DFT results

Q: What does PBEsol give for SiO2 (silica) in P1, #1 (under biaxial strain of -3.6% in the (001) plane, other dimensions fixed)?
A: The mean in-plane stress, positive in tension is -3.405 GPa.

Task: estimate the PBE+D3(BJ) result for B2NP in Cmm2, #35.
Answer: lowest optical phonon at the zone centre (negative if imaginary) 68.74 cm⁻¹

Task: estimate the LDA result for CuNiTi in I4mm, #107 (uniaxial [110] strain of +1%).
Answer: lattice constant a 3.077 Å, lattice constant c 7.694 Å, density 7.756 g/cm³, mean distance to the nearest neighbour 2.489 Å, shortest distance from Cu to its first shell of neighbours 2.503 Å and longest distance from Cu to its first shell of neighbours 2.567 Å

Q: What does r2SCAN+rVV10 give for a sheet of ordered ReS1.5Se0.5 (keeping the W2S3Se lattice) (remark: doubtful: the cells may differ in a second way, such as a distortion that only some of them made, so their differences needn't come from the stated change)?
A: The density of states within about 0.2 eV of the Fermi level is 0.392 states/eV per atom.

Q: What does rVV10 give for Sn4Si4Te9S3 in P1, #1 (keeping the Sn4Ge4Te9S3 lattice) (remark: doubtful: the result may have an error that comes from the set-up or the analysis)?
A: The mean distance from the Si site to its first shell of neighbours is 2.394 Å.

Q: What does HSE06@PBE give for alpha-cristobalite germanium dioxide (ε_biax = -1.2% in the (001) plane)?
A: The calculated band gap is 5.3 eV.
In the lab, unstrained GeO2 (amorphous) shows an optical gap of 5.63 eV.

Q: What does PBEsol give for rock-salt indium nitride?
A: The density is 8.560 g/cm³, the mean distance to the nearest neighbour is 2.320 Å, the lattice constant a is 4.641 Å and the shortest distance from In to another atom is 2.320 Å.
Measurements on InN (hexagonal, P63mc) find a density of 6.89 g/cm³.

Q: What does PBEsol give for K2MoCl6 (potassium hexachloromolybdate(IV)) in Fm-3m, #225?
A: The density is 2.794 g/cm³, the mean distance to the nearest neighbour is 2.603 Å, the lattice constant a is 9.725 Å and the mean distance from the Mo site to its 6 nearest neighbours is 2.365 Å.
Experimentally, it has a = 9.85 Å (powder).

Q: What does PBEsol give for B2 ruthenium monosilicide (ε_biax = -2% in the (001) plane) (remark: doubtful)?
A: The density of states within about 0.2 eV of the Fermi level is 0.114 states/eV per atom.

Task: estimate the r2SCAN result for RhTi in Pm-3m, #221 (keeping the MnRh lattice).
Answer: density of states within about 0.2 eV of the Fermi level 1.266 states/eV per atom and mean Fermi velocity 3.783 10⁵ m/s

Q: What does rSCAN give for a sheet of BiAgPCl (-1% in-plane biaxial strain) (remark: doubtful)?
A: The electron affinity is 3.6 eV.

Q: What does SevenNet-l3i5 (machine-learned potential) give for CoRuCr6N2 in P4/mmm, #123?
A: The shear modulus (Hill average) is 57.90 GPa, the Young's modulus (Hill average) is 162.5 GPa, the elastic constant C11 is 452.9 GPa, the elastic constant C12 is 179.8 GPa, the elastic constant C13 is 189.2 GPa and the elastic constant C33 is 511.8 GPa.